Simulation summary

* Sb4Se3Te3 (Immm), (010) surface plane, 6.0 Å film: HSE06 calculated E_g 0.00 eV [experiment: bulk Sb2Se1.5Te1.5 (alloy): optical gap = 0.09 eV (optical properties)]
* CsRbMn2Br6 (P-6m2): LDA (remark: not the ground state) calculated E_g 0.73 eV
* Y2NiZn (Fm-3m): MS1 calculated E_g 0.00 eV
* AuInBi (C2/m): HSE06 calculated E_g 0.00 eV
* Pt5PdZn4 (P4/mmm), (101) surface plane, 11.1 Å film: HSE06 calculated E_g 0.00 eV
* Co2Pt3Cu (P4/mmm): PBEsol+DMFT calculated E_g 0.00 eV
* AlB2SbAs2 (Cm): HSE12s (remark: doubtful: it relaxed to a cell whose proportions differ from the given one's by over 8%) calculated E_g 0.00 eV
* Sc3ZnGa3Ge2 (P-62m): HSE06 calculated E_g 0.00 eV
* MoCr4 (I4/m), (101) surface plane, 10.6 Å film: r2SCAN+rVV10 calculated E_g 0.00 eV
* Sc4CoNi3 (P4/mmm), (110) surface plane, 4.4 Å film: HSE06 calculated E_g 0.00 eV
* Pd3Al (I4/mcm), (101) surface, 6.7 Å film: r2SCAN-L calculated E_g 0.00 eV
* Ca3Pd2Sn3 (C2/m): HSE12s calculated E_g 0.00 eV
* YScTe (P4/nmm), (100) surface plane, 10.5 Å film: r2SCAN calculated E_g 0.00 eV
* Sc5SeS5 (P-1): HSE06 calculated E_g 0.00 eV
* LaPtPdIn, (10-10)-cut slab, about 8 Å thick, with Lu for the outermost La: HSE06 calculated E_g 0.00 eV
* MgGa2 (I4/mmm), (110) surface plane, 6.4 Å film: PBEsol calculated E_g 0.00 eV
* Al3As2Sb (P6_3mc): HLE16 calculated E_g 1.02 eV
* Co2NiCu2 (I4mm), (110) surface, 5.2 Å film: HSE06 calculated E_g 0.00 eV
* AuAsO3 (C2/m): r2SCAN+rVV10 calculated E_g 0.00 eV
* Ti2NbCN2 (I4mm), (110) surface plane, 8.6 Å film: WC calculated E_g 0.00 eV
* ErPt (Pnma): WC calculated E_g 0.00 eV
* wurtzite HgTe (P6_3mc): HSE06 calculated E_g 0.00 eV [experiment: HgTe (zincblende, F-43m): band gap = 0.0 eV (298 K, zero-gap, direct)]
* BeZn3Te3S (R3m): HSE06 calculated E_g 2.12 eV
* LiTiSi2O6 (C2/c), (001) surface plane, 9.9 Å film: PBEsol calculated E_g 0.95 eV
* Hf5TiCuTe2 (Amm2): HSE06 calculated E_g 0.00 eV
* Ca3CoMnO6 (R-3c): PBEsol+DMFT calculated E_g 2.61 eV [experiment: Ca3CoMnO6 (R-3c): band gap = 1.73 eV (film, UV-visible absorption)]
* Ca6NiAs2 (P-62m), (10-10) surface, 6.8 Å film: LDA calculated E_g 0.00 eV
* HfZr2TiO8 (Imm2), (100) surface plane, 10.1 Å film: HSE06 (remark: doubtful: a label or description may not fit the structure that was computed) calculated E_g 3.26 eV
* SrTiF6 (Fm-3m): optB88-vdW calculated E_g 4.97 eV
* InAlPSb (P3m1), (11-20) surface plane, 10.6 Å film: HSE06 calculated E_g 1.38 eV
* β-Nb2C (P-31m), (10-10) surface plane, 6.2 Å film: r2SCAN+SOC calculated E_g 0.00 eV [experiment: bulk NbC0.5 (alloy, orthorhombic): band gap = 0 eV (a metal, no gap)]
* VSn (I4/mmm), (110) surface plane, 9.0 Å film: r2SCAN calculated E_g 0.00 eV